Computed values

HfAuCu₄ (F-43m), +1% biaxial strain in the (001) plane
functional: PET-OMat-S (machine-learned potential)
cell volume per atom: 14.0 A^3/atom

Ti₂MoSi (Ama2)
functional: DFT-PBEsol
cell volume per atom: 14.7 A^3/atom

BaMg₃Te₄ (P6₃/mmc)
functional: BEEF-vdW
cell volume per atom: 30.8 A^3/atom

NiCu₈ (I4/mmm)
functional: SOGGA
cell volume per atom: 11.1 A^3/atom

TiIr2Al (I4/mmm)
functional: r2SCAN+SOC
cell volume per atom: 14.2 A^3/atom

InGa₂P₂Sb (Cm)
functional: DFT-r2SCAN
cell volume per atom: 24.9 A^3/atom

BaMg₂Sb₂ (Fddd)
functional: DFT-r2SCAN
cell volume per atom: 33.3 A^3/atom
experimental value: BaMg2Sb2 (P-3m1): volume 31.92 Å³/atom (diffraction)

InGaTe₂S (Cm)
functional: r2SCAN+rVV10
cell volume per atom: 28.8 A^3/atom

CsAcF₄ (P4/mmm)
functional: SevenNet-l3i5 (machine-learned potential)
cell volume per atom: 21.5 A^3/atom

Cd3HgS4 (P3m1)
functional: DFT-r2SCAN
cell volume per atom: 25.6 A^3/atom

NaLiCdSnTe₄ (I-4)
functional: DFT-r2SCAN
cell volume per atom: 35.8 A^3/atom

Hf₂PdSi₂ (Immm)
functional: DFT-PBEsol
cell volume per atom: 16.2 A^3/atom

Sr₃Ca₃Pt₃Ag₂Au (C2), +1.2% biaxial strain in the (100) plane
functional: DFT-r2SCAN
cell volume per atom: 26.7 A^3/atom

IrCuAl₂ (P-6m2)
functional: DFT-PBEsol
cell volume per atom: 13.8 A^3/atom

CaZr₂Pd₂ (I4/mmm)
functional: PET-OMAD-S (machine-learned potential)
cell volume per atom: 22.6 A^3/atom

Sn₂TaSe₄Te₂ (P3m1)
functional: r2SCAN+D3(BJ)
cell volume per atom: 26.7 A^3/atom

rock-salt LiF
functional: DFT (LDA)
cell volume per atom: 7.7 A^3/atom
experimental value: volume 8.17 Å³/atom (diffraction)

ordered Ga₀.₂Al₀.₈Sb (I-4m2)
functional: MACE-MPA-0 (machine-learned potential)
cell volume per atom: 29.9 A^3/atom

Ag₄Sn₂Se₃STe₂ (P1)
functional: r2SCANh
cell volume per atom: 29.1 A^3/atom

MoHgInF₆ (P312)
functional: DFT-PBEsol
remark: doubtful: two programs disagree under PBEsol
cell volume per atom: 20.9 A^3/atom

BiSb₃Se₄Te₂ (Cm)
functional: PET-OMAD-S+D3(BJ) (machine-learned potential)
cell volume per atom: 26.8 A^3/atom

AgCd2AlSe4 (I-4), at 2 GPa
functional: DFT (LDA)
cell volume per atom: 24.6 A^3/atom

GaAlS₂Se (Cm)
functional: DFT-PBEsol
cell volume per atom: 22.4 A^3/atom

InGa₂Al₂N₅ (R3m)
functional: PET-OMat-S (machine-learned potential)
cell volume per atom: 12.1 A^3/atom